Simulation summary

AM05 gives ordered Cu₃Sn₀.₅Si₀.₅ in Pmm2, no. 25 a density of electronic states g(E) within roughly 0.2 eV on either side of the Fermi level of 0.237 states/eV per atom.
rVV10 predicts that InAlSeTe₂ in R3m, no. 160 has a density of electronic states g(E) within roughly 0.2 eV on either side of the Fermi level of 0.339 states/eV per atom.
WC gives MnB2 in P6/mmm (+6.75% shear strain between [11-20] and [0001]) (remark: not the ground state) a density of electronic states g(E) within roughly 0.2 eV on either side of the Fermi level of 0.335 states/eV per atom, a mean magnitude of the group velocity on the Fermi surface of 4.593 10⁵ m/s, a spin polarisation near the Fermi level of 0.84 % and a largest on-site spin moment of 1.728 Bohr magnetons. When unstrained MnB2 (P6/mmm) is measured, the ordered moment is 2.6 μB (powder, for Mn, neutron diffraction).
r2SCAN gives Pb₂HfNbO₆ in P4/mmm, no. 123 (-3% uniaxial strain along [100]) a density of electronic states g(E) within roughly 0.2 eV on either side of the Fermi level of 0.344 states/eV per atom.
PBEsol gives In₂GaAlSe₆ in R3, no. 146 (remark: doubtful) a density of electronic states g(E) within roughly 0.2 eV on either side of the Fermi level of 0.019 states/eV per atom.
PBE predicts that TaPF in Cmmm, no. 65 has a density of electronic states g(E) within roughly 0.2 eV on either side of the Fermi level of 0.412 states/eV per atom.
PBE gives CdAl₄ in R3̄m, no. 166 (+2% uniaxial strain along [11-20], other dimensions held) a density of electronic states g(E) within roughly 0.2 eV on either side of the Fermi level of 0.424 states/eV per atom.
optB88-vdW predicts that SnCdSSe in Pm, no. 6 (-1.5% biaxial strain in the (001) plane) has a density of electronic states g(E) within roughly 0.2 eV on either side of the Fermi level of 0.101 states/eV per atom.
r2SCAN+rVV10 predicts that 1T-RhTe2 in P-3m1 (+2.4% biaxial strain in the (0001) plane, other dimensions held) has a density of electronic states g(E) within roughly 0.2 eV on either side of the Fermi level of 0.556 states/eV per atom, a mean magnitude of the group velocity on the Fermi surface of 5.883 10⁵ m/s, a strain energy of 13.62 meV atom⁻¹ and a half-trace of the in-plane stress tensor (compression negative) of 3.488 GPa.
PBEsol predicts that CuCoPtNi in Pmmm has a density of electronic states g(E) within roughly 0.2 eV on either side of the Fermi level of 1.385 states/eV per atom, a spin polarisation near the Fermi level of -64.67 % and a largest on-site spin moment of 1.769 Bohr magnetons.
PBE+D3(BJ) predicts that NbWSSe₃ in P3m1, no. 156 (-1% biaxial strain in the (0001) plane) has a density of electronic states g(E) within roughly 0.2 eV on either side of the Fermi level of 0.463 states/eV per atom.
optB88-vdW predicts that PbMoO₃ in Pm3̄m, no. 221 (at 20 GPa) has a density of electronic states g(E) within roughly 0.2 eV on either side of the Fermi level of 0.377 states/eV per atom.
MS2 predicts that Hg3S2Se in P-3m1 (on the lattice of Pb3S2Se) has a density of electronic states g(E) within roughly 0.2 eV on either side of the Fermi level of 0.517 states/eV per atom.
LDA predicts that Se in Pmma (+1.5% biaxial strain in the (001) plane) has a density of electronic states g(E) within roughly 0.2 eV on either side of the Fermi level of 0.492 states/eV per atom and a mean magnitude of the group velocity on the Fermi surface of 9.609 10⁵ m/s.
PBE predicts that CsHg₄As₃ in P4/mmm, no. 123 has a density of electronic states g(E) within roughly 0.2 eV on either side of the Fermi level of 0.359 states/eV per atom.
PBE predicts that MoW2GeSi5 in Cm has a density of electronic states g(E) within roughly 0.2 eV on either side of the Fermi level of 0.113 states/eV per atom.
PBEsol predicts that HfNiSi₂ in P4/mmm, no. 123 has a density of electronic states g(E) within roughly 0.2 eV on either side of the Fermi level of 0.453 states/eV per atom and a mean magnitude of the group velocity on the Fermi surface of 5.199 10⁵ m/s.
PBEsol gives TaTiRu₂Co₂ in Imm2, no. 44 (-1.5% biaxial strain in the (010) plane) a density of electronic states g(E) within roughly 0.2 eV on either side of the Fermi level of 1.192 states/eV per atom, a strain energy of 8.621 meV atom⁻¹ and a half-trace of the in-plane stress tensor (compression negative) of -6.538 GPa.
PBEsol gives TbYNi₄ in F4̄3m, no. 216 a density of electronic states g(E) within roughly 0.2 eV on either side of the Fermi level of 1.720 states/eV per atom, a spin polarisation near the Fermi level of -72.41 % and a largest on-site spin moment of 5.782 Bohr magnetons.
rSCAN predicts that Ag₈S in Immm, no. 71 (started as Immm) has a density of electronic states g(E) within roughly 0.2 eV on either side of the Fermi level of 0.157 states/eV per atom.
r2SCAN predicts that TaHfWC₃ in Imm2, no. 44 has a density of electronic states g(E) within roughly 0.2 eV on either side of the Fermi level of 0.329 states/eV per atom.
rev-vdW-DF2 predicts that a free-standing 2D crystal of WMo₂SnTe₈ (+2.25% uniaxial strain in its plane, at right angles to a shortest lattice vector) has a density of electronic states g(E) within roughly 0.2 eV on either side of the Fermi level of 0.522 states/eV per atom.
r2SCAN predicts that NiRu in R3̄m, no. 166 has a density of electronic states g(E) within roughly 0.2 eV on either side of the Fermi level of 1.193 states/eV per atom and a mean magnitude of the group velocity on the Fermi surface of 4.024 10⁵ m/s.
PBE predicts that Ti₃Co₃GeSi₂ in P6̄2m, no. 189 (+1% uniaxial strain along [1-100]) has a density of electronic states g(E) within roughly 0.2 eV on either side of the Fermi level of 0.783 states/eV per atom, a spin polarisation near the Fermi level of 2.60 %, a largest on-site spin moment of 0.102 Bohr magnetons, a strain energy of 0.848 meV atom⁻¹ and a stress along the uniaxial loading direction (positive for tension) of 2.075 GPa.
PBEsol predicts that Bi2RuFeO6 in R3 (+0.5% biaxial strain in the (0001) plane) has a density of electronic states g(E) within roughly 0.2 eV on either side of the Fermi level of 0.671 states/eV per atom, a spin polarisation near the Fermi level of 20.79 %, a largest on-site spin moment of 3.601 Bohr magnetons, a strain energy of 0.447 meV atom⁻¹ and a half-trace of the in-plane stress tensor (compression negative) of 1.210 GPa.
rVV10 gives NbMoTe₄ in P6̄m2, no. 187 (-3% uniaxial strain along [11-20]) a density of electronic states g(E) within roughly 0.2 eV on either side of the Fermi level of 0.580 states/eV per atom, a strain energy of 6.816 meV atom⁻¹ and a stress along the uniaxial loading direction (positive for tension) of -2.522 GPa.
LDA gives LaPd₂Ge₂ in I4/mmm, no. 139 (at 6 GPa) a density of electronic states g(E) within roughly 0.2 eV on either side of the Fermi level of 0.559 states/eV per atom.
r2SCAN predicts that Ag₃Zn₃Ga₂ in Pmm2, no. 25 has a density of electronic states g(E) within roughly 0.2 eV on either side of the Fermi level of 0.205 states/eV per atom.
PBEsol gives tungsten triselenide in P4/nmm, no. 129 (remark: doubtful) a density of electronic states g(E) within roughly 0.2 eV on either side of the Fermi level of 0.243 states/eV per atom.
rev-vdW-DF2 gives TaSbBr in P3m1, no. 156 (on the lattice of TaSbI) a density of electronic states g(E) within roughly 0.2 eV on either side of the Fermi level of 0.830 states/eV per atom and a mean magnitude of the group velocity on the Fermi surface of 3.153 10⁵ m/s.
revTPSS gives Fe₃CoNi in R3m, no. 160 a density of electronic states g(E) within roughly 0.2 eV on either side of the Fermi level of 1.078 states/eV per atom, a spin polarisation near the Fermi level of -46.47 % and a largest on-site spin moment of 2.474 Bohr magnetons.
PBEsol predicts that CoPt₃Si₄ in Pm, no. 6 (+1% biaxial strain in the (001) plane) has a density of electronic states g(E) within roughly 0.2 eV on either side of the Fermi level of 0.264 states/eV per atom, a strain energy of 2.880 meV atom⁻¹ and a half-trace of the in-plane stress tensor (compression negative) of 3.269 GPa.